rhombohedral Mg1 S1 Se1 Sn1 (No. 160) was studied in PET-OMAD-S (machine-learned potential), where its volume equals 22 Å³ per atom.
Within PBE+D3, In4AlN5 (C2/m) (+2% biaxial strain in the (001) plane, other dimensions held) (remark: doubtful: the gap is so narrow that the bands may be inverted) is found to have a hole mass (harmonic mean over directions) of 0.628 m_e.
Within DFT (PBEsol), orthorhombic Hf2 N5 Nb2 Ti1 (No. 71) (+1.5% biaxial strain parallel to (010)) is found to have a volume of 11 Å³ per atom.
Within LAK, trigonal N6 Nb3 Ti2 Zr1 (No. 156) is found to have a density of states within about 0.4 eV of the Fermi level of 0.396 states/eV per atom.
tetragonal Ba2 Bi1 O6 Ta1 (No. 123) was studied in AM05 (remark: doubtful: it includes the strain energy of another functional's geometry), where its energy of formation equals -2.3 eV per atom.
Within DFT (r2SCAN), W3MoSe6Te2 (Pmm2) (-2% uniaxial strain along [001]) is found to have a calculated band gap of 0.8 eV.
Within DFT (PBE), orthorhombic Fe1 Si1 V1 (No. 62) is found to have a largest spin moment on one atom of 0.210 μB.
Within DFT (PBEsol), hexagonal Mo1 Ru1 (No. 187) ((0001) in-plane biaxial strain of +1.6%, no out-of-plane cell relaxation) (remark: without LO-TO splitting) is found to have a top optical phonon of 144 cm⁻¹.
Within PBE+D3(BJ), Sn2S3Te (P3m1) is found to have an energy of formation of -0.2 eV per atom.
Within PET-MAD-S 1.6 (machine-learned potential), orthorhombic Ga2 In1 P3 (No. 44) (-1% biaxial strain parallel to (001)) is found to have an energy relative to the unstrained cell of 1.538 meV/atom and a mean in-plane stress, positive in tension of -1.142 GPa.
monoclinic C5 Mo3 Ti3 (No. 8) was studied in PET-OMAD-S (machine-learned potential), where its volume equals 11 Å³ per atom.
Within GLLB-SC, trigonal S1 Se1 W1 (No. 164) is found to have a calculated smallest direct gap of 2.001 eV. Measurements on S1 Se1 W1 (alloy, P63/mmc) find an optical gap of 1.77 eV (1 layer, micro-photoluminescence peak).
Within DFT (PBE), rhombohedral Bi2 F12 Li1 Na1 (No. 166) (remark: doubtful) is found to have a hole mass (harmonic mean over directions) of 4.387 m_e.
Within DFT (PBE), cotunnite-type barium hydride is found to have a volume of 19 Å³ per atom. In the lab, it shows a volume of 18.54 Å³/atom (diffraction).
Within DFT (PBE), LiNbO3-type lithium tantalate (-0.5% biaxial strain parallel to (0001)) is found to have an energy relative to the unstrained cell of 0.503 meV/atom and a mean in-plane stress, positive in tension of -1.157 GPa.
Within DFT (PBEsol), Cs2ClBr (P4/mmm) (+1.5% biaxial strain in the (001) plane) is found to have a mean electron mass of 0.32 electron masses.
beta-silicon nitride (+0.75% biaxial strain parallel to (0001)) was studied in GFN1-xTB (tight binding), where its calculated smallest direct gap equals 5.024 eV. Experiment gives unstrained Si3N4 (c (cubic), Fd-3m) a band gap of 4.8 eV.
Within DFT (r2SCAN), Ta3W2C5 (R-3m) (at 6 GPa) is found to have a volume of 11 Å³ per atom.
monoclinic Al1 As2 Ga4 In1 P4 (No. 8) was studied in DFT (PBEsol), where its hole mass (harmonic mean over directions) equals 0.198 m_e.
monoclinic As1 Nb3 P2 (No. 9) was studied in optB88-vdW, where its energy relative to the C2 order equals 1.549 meV/atom.
Within hybrid DFT (HSE06), tetragonal calcium titanium oxide (CaTiO3) (No. 99) is found to have a calculated band gap of 3.9 eV. In the lab, CaTiO3 (Pnma) shows a band gap of 3.3 eV (powder, diffuse reflectance).
Within LAK, inverse perovskite LiSrH3 (Pm-3m) is found to have a Poisson's ratio (Hill average) of 0.104, a longitudinal speed of sound in a polycrystal of 6.159 km/s, a transverse speed of sound in a polycrystal of 4.093 km/s and an elastic Debye temperature of 597.0 K.
Within DFT (PBE), fergusonite YNbO4 (C2/c) (-1.6% uniaxial strain along [100]) is found to have a calculated smallest direct gap of 3.701 eV. Measurements on unstrained YNbO4 (C2/c) find an optical gap of 4.3 eV (luminescence excitation spectrum).
HfSiN2 (P4/mmm) was studied in DFT (PBE), where its density of states within about 0.2 eV of the Fermi level equals 0.399 states/eV per atom, its mean Fermi velocity equals 7.315 10⁵ m/s, its shear modulus (Hill average) equals 65.66 GPa, its Young's modulus (Hill average) equals 177.4 GPa, its elastic constant C11 equals 344.2 GPa and its elastic constant C12 equals 145.1 GPa.